Compound & Space group & Case & Method & Remark & Result & observed \\
\hline
calcium titanate-type magnesium aluminate & - & - & GW (G0W0 from r2SCAN) & - & computed maximum bandgap in the neighbourhood of the Fermi energy 8.242 eV; computed gap between the highest occupied and lowest unoccupied levels 8.242 eV & - \\
BeZn6S4Te3 & Cm & Cu substituting for Zn (site 3 of 6), 1 in 12 & M05-2X & - & computed maximum bandgap in the neighbourhood of the Fermi energy 2.204 eV; computed gap between the highest occupied and lowest unoccupied levels 0.000 eV & - \\
ordered Cd₀.₇₅Zn₀.₂₅Te & Pmc2₁ & neutral v_Te (site 4 of 4), 32-atom simulation cell & DFT-HSE06 & - & computed maximum bandgap in the neighbourhood of the Fermi energy 1.639 eV; computed gap between the highest occupied and lowest unoccupied levels 1.639 eV & - \\
Cs2Na3LiAs2 & Pm & Pb substituting for Na (next to 3 As, 1 Li and 2 Na), 1 in 12 & DFT-HSE06 & doubtful: the moment doesn't fit the electron count, so bands are partly filled on this k-mesh & computed maximum bandgap in the neighbourhood of the Fermi energy 0.696 eV; computed gap between the highest occupied and lowest unoccupied levels 0.000 eV; net magnetic moment of the simulation cell (spin only) 0.750 Bohr magnetons; maximum site-projected spin moment 0.141 Bohr magnetons & - \\
InSeO3F & P21/m & As substituting for O (2-fold site), 1 in 12 & DFT-HSE06 & - & computed maximum bandgap in the neighbourhood of the Fermi energy 1.938 eV; computed gap between the highest occupied and lowest unoccupied levels 1.938 eV; net magnetic moment of the simulation cell (spin only) 1 Bohr magnetons; maximum site-projected spin moment 0.448 Bohr magnetons & - \\
BeLa3LuS7 & P63 & Sb substituting for S (site 1 of 3), 1 in 14 & DFT-r2SCAN & - & computed maximum bandgap in the neighbourhood of the Fermi energy 0.833 eV; computed gap between the highest occupied and lowest unoccupied levels 0.000 eV & - \\
MgCd2S2Se & Cm & neutral Cd vacancy (site 4 of 4), 36-atom cell & DD-r2SCANH & - & computed maximum bandgap in the neighbourhood of the Fermi energy 2.775 eV; computed gap between the highest occupied and lowest unoccupied levels 2.775 eV & - \\
Ag₂SiTe₃ & Cc & - & PBE0 & - & computed maximum bandgap in the neighbourhood of the Fermi energy 1.735 eV; computed gap between the highest occupied and lowest unoccupied levels 1.735 eV & - \\
lutetium orthovanadate & C2/c & Sb_V, 1/4 substitution & DFT-HSE06 & - & computed maximum bandgap in the neighbourhood of the Fermi energy 4.499 eV; computed gap between the highest occupied and lowest unoccupied levels 4.499 eV & undoped LuVO4 (I41/amd): band gap 3.76 eV (optical absorption) \\
magnesium zinc telluride (Mg₂ZnTe₃) & Cc & I_Te (site 2 of 3), I doping level: 16.7% & DFT-HSE06 & - & computed maximum bandgap in the neighbourhood of the Fermi energy 2.054 eV; computed gap between the highest occupied and lowest unoccupied levels 0.000 eV & - \\
ordered In₀.₅Ga₀.₂₅Al₀.₂₅As & I4̄2m & Pb_Ga, 1/5 substitution & DFT-HSE06 & - & computed maximum bandgap in the neighbourhood of the Fermi energy 0.490 eV; maximum site-projected spin moment 0.049 Bohr magnetons & - \\
ZnCdSiO₄ & Cm & Au_Zn (3-fold site), 1/4 substitution & DFT-HSE06 & - & computed maximum bandgap in the neighbourhood of the Fermi energy 1.689 eV; computed gap between the highest occupied and lowest unoccupied levels 1.689 eV; net magnetic moment of the simulation cell (spin only) 1 Bohr magnetons; maximum site-projected spin moment 0.419 Bohr magnetons & - \\